Computed values

Task: estimate the GGA-PBE result for SnMgNa$_{2}$ (10$\bar{1}$0) (space group P6$_{3}$/mmc, no. 194) (13.0 Å film) (remark: doubtful: it includes the strain energy of another functional's geometry).
Answer: surface energy 0.7 J/m2

Q: What does GGA-PBE give for VTa$_{2}$C$_{3}$ (space group Immm, no. 71)?
A: The calculated band gap is 0.0 eV.

Task: estimate the DFT-LDA result for Zn$_{2}$CaSb$_{2}$ (space group P$\bar{3}$m1, no. 164).
Answer: density of states within about 0.2 eV of the Fermi level 0.055 states/eV per atom

Task: estimate the GGA-PBEsol result for a thin (100)-oriented layer of SnGeO$_{4}$ (about 10 Å thick ({110} on the underlying tetragonal axes)).
Answer: electron affinity 7.1 eV

Task: estimate the GGA-PBE result for ZnTl$_{2}$Cl$_{4}$ (space group P2$_{1}$, no. 4).
Answer: volume 32 Å³/atom

Q: What does PBE+D3 give for AlIn$_{4}$P$_{5}$ (space group Imm2, no. 44) (remark: doubtful: it includes the strain energy of another functional's geometry)?
A: The formation energy is -0.3 eV/atom.

Q: What does PET-OMat-S (machine-learned potential) give for monoclinic Cr$_{3}$S$_{4}$?
A: The volume is 16 Å³/atom.
When it is measured, the volume is 15.71 Å³/atom (diffraction).

Q: What does r2SCAN meta-GGA give for the neutral Si self-interstitial in NiCo$_{3}$Si$_{8}$ (space group I4/mmm, no. 139) (24-atom cell)?
A: The density of states within about 0.4 eV of the Fermi level is 0.199 states/eV per atom.

Q: What does GGA-PBE give for SnGe$_{4}$C (11$\bar{2}$0) (space group P3m1, no. 156) (7.8 Å film)?
A: The mean distance to the nearest neighbour is 2.275 Å, the distance between the film's outermost nuclei is 6.960 Å and the shortest distance between two atoms is 1.920 Å.

Q: What does r2SCAN meta-GGA give for MoW$_{2}$Ge$_{2}$Si$_{4}$ (010) (space group Imm2, no. 44) (9.8 Å film)?
A: The density of states within about 0.2 eV of the Fermi level is 0.544 states/eV per atom.

Task: estimate the MACE-MPA-0 (machine-learned potential) result for the (100) surface of CaNi2Si2 (space group I4/mmm) (5.9 Å film).
Answer: surface energy 1.3 J/m2

Task: estimate the MACE-MPA-0 (machine-learned potential) result for a neutral Ge vacancy in GeSiO4 (space group P2/c) (24-atom cell, from the pure elements).
Answer: formation energy 9.7 eV

Task: estimate the GGA-PBEsol result for δ′-NbN (10$\bar{1}$0) (10.2 Å film).
Answer: surface energy 2.6 J/m2

Q: What does GGA-PBE give for a thin (100)-oriented layer of Al$_{3}$Zr (about 8 Å thick, with Ag for the outermost Al)?
A: The density of states within about 0.2 eV of the Fermi level is 0.735 states/eV per atom.

Task: estimate the PET-OMAD-S (machine-learned potential) result for PdTiGe (space group P$\bar{6}$2m, no. 189).
Answer: formation energy -0.8 eV/atom

Task: estimate the MACE-MPA-0 (machine-learned potential) result for Ba2ZrSnO6 (space group P4/mmm).
Answer: elastic constant C44 79.18 GPa, Poisson's ratio (Hill average) 0.250, longitudinal speed of sound in a polycrystal 6.234 km/s, transverse speed of sound in a polycrystal 3.598 km/s and elastic Debye temperature 481.8 K

Q: What does PET-OMat-S (machine-learned potential) give for a neutral Cd-on-Zn antisite defect (site 3 of 4) in Zn$_{4}$CdS$_{4}$Se (space group Cm, no. 8) (30-atom cell, from the pure elements)?
A: The formation energy is 0.4 eV.

Task: estimate the GGA-PBEsol result for ThSc3As4 (space group Pm-3m).
Answer: density of states within about 0.4 eV of the Fermi level 0.285 states/eV per atom

Q: What does HSE06@PBE give for Sn substituting for B (site 1 of 2) in BN (space group P-6m2) (1 in 18)?
A: The calculated widest gap near the Fermi level is 3.030 eV, the calculated gap between filled and empty levels is 1.249 eV, the net spin moment of the cell is 1 μB and the largest spin moment on one atom is 0.233 μB.
Measurements on undoped BN (P-6m2) find an optical gap of 6.04 eV (deep-UV cryogenic micro-photoluminescence of the exciton).

Q: What does DFT-LDA give for a neutral Hf vacancy (4-fold site) in Hf$_{5}$SiN$_{8}$ (space group F$\bar{4}$3m, no. 216) (28-atom cell, from the pure elements) (remark: doubtful: it includes the strain energy of another functional's geometry)?
A: The formation energy is 12.4 eV.

Q: What does PBE+D3(BJ) give for As substituting for S (next to 3 Ta) in TaMoS4 (space group P-6m2) (2.78% As)?
A: The lattice constant a is 3.227 Å, the lattice constant c is 12.02 Å, the mean distance from the doped site to its 3 nearest neighbours is 2.612 Å and the change in volume per atom is 0.215 %.

Task: estimate the GFN1-xTB (tight binding) result for V substituting for Mo (site 1 of 2) in NbWMo2S8 (space group Pmm2) (1 in 4) (remark: doubtful: it relaxed to a cell whose proportions differ from the given one's by over 8%).
Answer: density of states within about 0.4 eV of the Fermi level 0.427 states/eV per atom

Task: estimate the LDA (VWN) result for Ca$_{6}$N$_{2}$BiSb (space group Fm$\bar{3}$m, no. 225).
Answer: hole mass (harmonic mean over directions) 0.128 m_e

Q: What does SCAN give for a two-dimensional structure of SnGeBi$_{2}$Sb$_{2}$Te$_{8}$ (remark: doubtful: it includes the strain energy of another functional's geometry)?
A: The formation energy is -0.1 eV/atom.